Computed values

With r²SCAN, we obtain for Ca2Mg(PO4)2·2H2O in P-1 a nearest neighbours (H–O) of 0.99 Å, a nearest neighbours (P–O) of 1.52 Å, a nearest neighbours (Mg–O) of 2.00 Å and a nearest neighbours (Ca–O) of 2.36 Å.
With r²SCAN, we obtain for orthorhombic LiNb3O8 in Cmcm, orthorhombic a highest polar longitudinal frequency of 1021 cm-1.
With r²SCAN, we obtain for monoclinic AlPO4 in C2, monoclinic an elastic constant (C46) of 0.8 GPa.
Calculations on orthorhombic Tb3GaO6 in Cmc21, orthorhombic (for T = 600 K) with r²SCAN yield a frequency below which heat is carried in 100 nm grains (50%) of 59 cm-1 and a frequency below which heat is carried in 100 nm grains (90%) of 190 cm-1.
With r²SCAN, we obtain for alpha-Gd2Mo3O12 (for T = 300 K) a frequency below which heat is carried (50%) of 62 cm-1 and a frequency below which heat is carried (90%) of 444 cm-1.
Calculations on monoclinic SrV4O10 in Cm, monoclinic with r2SCAN+U yield a magnetic moment of 0.13 μB per atom.
Calculations on monoclinic AgZn2GaSe4 in Pm, monoclinic with HSE06 + SOC yield a undoped carriers of each sign (300 K) of 1.4e+14 per cm³, a undoped carriers of each sign (600 K) of 8.1e+16 per cm³ and a undoped carriers of each sign (900 K) of 9.5e+17 per cm³.
Calculations on valence-band holes in svyatoslavite (CaAl2Si2O8) with HSE06 + SOC (remark: The holes are so heavy that they may hop rather than move in bands, which the calculation assumes) yield a highest power factor over relaxation time (300 K) of 6.2 ×10¹⁰ W/(m K² s), a highest power factor over relaxation time (600 K) of 8.2 ×10¹⁰ W/(m K² s) and a highest power factor over relaxation time (900 K) of 9.3 ×10¹⁰ W/(m K² s).
Calculations on electrons in NaCuO2 in C2/m with HSE06 + SOC yield a Seebeck coefficient at 600 K (doping 1e+18 per cm³) of -684 μV/K, a Seebeck coefficient at 600 K (doping 1e+19 per cm³) of -486 μV/K, a Seebeck coefficient at 600 K (doping 1e+20 per cm³) of -292 μV/K and a Seebeck coefficient at 600 K (doping 1e+21 per cm³) of -129 μV/K.
Calculations on orthorhombic PdSn4 in Ccce, orthorhombic with r²SCAN yield a mean phonon frequency (Pd) of 119 cm-1 and a mean phonon frequency (Sn) of 93 cm-1.
Calculations on rhombohedral InSiTe in R-3m, rhombohedral (for T = 600 K) with r2SCAN+rVV10 yield a lattice thermal conductivity of 6.1 W/(m K), an isotopically pure lattice thermal conductivity of 6.2 W/(m K), a lattice thermal conductivity in 100 nm grains of 4.1 W/(m K), a lattice thermal diffusivity of 4.5 mm²/s, an isochoric heat capacity of 1.36 MJ/(m³ K) and a heat capacity weighted anharmonic linewidth percent of frequency of 1.3.
Calculations on rhombohedral RbGdSe2 in R-3m, rhombohedral (for T = 600 K) with r2SCAN+rVV10 yield a lattice thermal conductivity (a) of 1.9 W/(m K), a lattice thermal conductivity (b) of 1.9 W/(m K) and a lattice thermal conductivity (c) of 1.1 W/(m K).
With HSE, we obtain for MgGa2TeO6 in C2/c an electronic permittivity of 3.88, a refractive index of 1.97, a birefringence of 0.118, a reflectance below the gap of 0.107 and an electronic polarisability of 14.0 Å³ per formula unit.
Calculations on tetragonal Zn2TiO4 in P4322, tetragonal with r²SCAN (remark: without LO-TO splitting) yield a highest zone-center phonon of 712 cm⁻¹. Measurements on Zn2TiO4 (alloy, Fd-3m) find a highest zone-centre phonon of 721 cm⁻¹ (295 K, polarized Raman).
Calculations on tetragonal Al2TeSe2 in I41md, tetragonal with r2SCAN+rVV10 and r2SCAN yield a strongest Raman line of 177 cm-1, a strongest Raman line percent of area of 50, a strongest Raman line efficiency of 1500 ×10⁻⁹ per cm per sr, a total Raman efficiency of 3100 ×10⁻⁹ per cm per sr and a mean electronic permittivity of 5.48.
With r²SCAN, we obtain for Ti2CN in P4/mmm (at 600 K) (remark: metallic, and in good metals electrons carry most of the heat; by r2SCAN, their part is 48 W/(m K) at 300 K; the lattice part leaves out scattering by electrons, so may be too high) a lattice thermal conductivity of 17 W/(m K), an isotopically pure lattice thermal conductivity of 18 W/(m K), a lattice thermal conductivity in 100 nm grains of 12 W/(m K), a lattice thermal diffusivity of 4.4 mm²/s, an isochoric heat capacity of 3.85 MJ/(m³ K) and a heat capacity weighted anharmonic linewidth percent of frequency of 1.8.